HgCd7S6Se2 (P3m1) by PET-OMat-S (machine-learned potential) -> volume 27.2 Å³/atom
Ba2NiPtRu2Ge4 (P-4m2), +2.25% biaxial strain in the (001) plane, other dimensions held by r²SCAN (remark: doubtful) -> energy relative to the unstrained cell 12.80 meV/atom
Au2CdGeSe2Te2 (Fmm2, orthorhombic) by SG4 -> density of states within about 0.2 eV of the Fermi level 0.120 states/eV per atom
C10H8N2O2S (P-1, triclinic) by HSE06+D3(BJ) -> theoretical band gap 3.42 eV
BeZnSi2As4 (C2, monoclinic) by r²SCAN -> formation energy -0.28 eV/atom
TiIr4In3 (I4/mmm) by LAK (remark: doubtful: it includes the strain energy of another functional's geometry) -> formation energy -0.43 eV/atom
RbBr (R3m) by r²SCAN+D3(BJ)-ATM -> volume 40.6 Å³/atom; vs expt.: RbBr (Fm-3m): volume = 40.65 Å³/atom (diffraction)
wurtz-stannite Ag2CdGeS4 by r²SCAN -> lattice constant a 7.792 Å, lattice constant b 7.088 Å, lattice constant c 6.656 Å, density 4.779 g/cm³, mean distance to the nearest neighbour 2.339 Å; vs expt.: density = 4.8334 g/cm³ (orthorhombic, Pmn2_1, X-ray density)
CuCoSb2O7 (C2), at 8 GPa by r²SCAN -> volume 11.3 Å³/atom
AgTeS2 (Pmn2_1, orthorhombic), at 4 GPa by PBEsol -> volume 20.9 Å³/atom
MnSn2 (I4/mcm) by r²SCAN -> net magnetic moment 1.17 μB/atom
Ag2Cu2AlInGa2Se4Te4 (C2, monoclinic), +2% biaxial strain in the (100) plane by GLLB-SC -> theoretical band gap 0.85 eV
C8H10FNO (P-1) by rVV10 -> bulk modulus 15 GPa
Al5InP2As4 (P3m1, trigonal), +1% uniaxial strain along [1-100] by PBEsol -> theoretical smallest direct gap 1.099 eV
Ba2Sc2O5 (Pbam, orthorhombic), at 6 GPa by RS-DDH -> theoretical band gap 4.82 eV
ScPb2TaO6 (I4/m, tetragonal) by MACE-MPA-0+D3(BJ) (machine-learned potential) -> lowest optical phonon at the zone centre (negative if imaginary) -59.32 cm⁻¹